Computed values

Compound; Symmetry; measured; Theory; Remark; Result
monoclinic BaO9Te4; C2/c; -; revPBE+D3; of the electrons alone, at long wavelengths; "n 2.14; linear birefringence 0.184"
CrOCl; Pmmn; band gap 2.8 eV (bulk); r²SCAN; -; computed direct gap Eg^dir 1.73 eV
calcite-type VBO3; R-3c; volume 8.64 Å³/atom (diffraction); SCAN; -; mean atomic volume 8.9 Å³ per atom
Pb2NbO2(SeO3)2Cl; P21; -; GGA-PBEsol; -; ΔHf -1.48 eV per atom
GdPdBi; F-43m; -; HSE06+D3; -; ΔHf -1.17 eV per atom
tetragonal B3Cr5; I4/mcm; -; PBE0; -; net magnetic moment μ 0.17 Bohr magnetons per atom
trigonal platinum diselenide (PtSe2); P-3m1; -; optB86b-vdW; the same as without the splitting, since it is a metal in optB86b-vdW; highest Γ-point phonon frequency including LO-TO splitting 213 cm^-1
InNbO4; P2/c; a = 4.836, b = 5.771, c = 5.144 Å (powder X-ray diffraction, on the paper's own axes); HSE06+D3; -; "cell parameter a 4.820 Å; lattice parameter b 5.742 Å; unit-cell edge length c 5.108 Å; lattice parameter β 91.08 deg"
CdI2-type titanium dichloride; -; formation enthalpy -513.8 kJ/mol (298 K); r2SCAN+U+rVV10; it relaxed far from the starting structure; ΔHf -1.88 eV per atom
rutile titanium dioxide; P4_2/mnm; C33 484 GPa (single crystal, 300 K), C44 124 GPa (rutile, 298 K), C66 189.4 GPa (rutile, single crystal); PBE0; -; "elastic stiffness c33 543 GPa; elastic stiffness c44 133 GPa; elastic stiffness c66 244 GPa"
perovskite potassium magnesium fluoride; -; highest zone-centre phonon 457 cm⁻¹ (at room temperature, by far-infrared reflectivity, on a single crystal); r2SCAN0; without LO-TO splitting; highest phonon wavenumber at q = 0 (without LO–TO splitting) 484 cm^-1
Bi2MnTe4; R-3m; -; rVV10; -; ΔHf -0.14 eV per atom
PbF2; Fm-3m; a = 5.93 Å (β, fluorite, 298 K); vdW-DF-cx; -; cell parameter a 5.924 Å
LiZnPO4; Cc; volume 12.02 Å³/atom (diffraction); GGA-PBE; -; mean atomic volume 12.5 Å³ per atom
Nb3Br8; R-3m; -; revPBE+D3; -; ΔHf -0.89 eV per atom
monoclinic potassium lead chloride (KPb2Cl5); P2_1/c; shear modulus 11 GPa (monoclinic, G44 component), Young's modulus 29.9 GPa (single crystal, E1, along axis 1, approximate); HSEsol; it relaxed far from the starting structure; "effective isotropic shear modulus μ 12.2 GPa; E_iso 31.5 GPa; isotropic Poisson's ratio 0.294; elastic stiffness c11 45.4 GPa; elastic stiffness c12 19.2 GPa; elastic stiffness c13 20.7 GPa"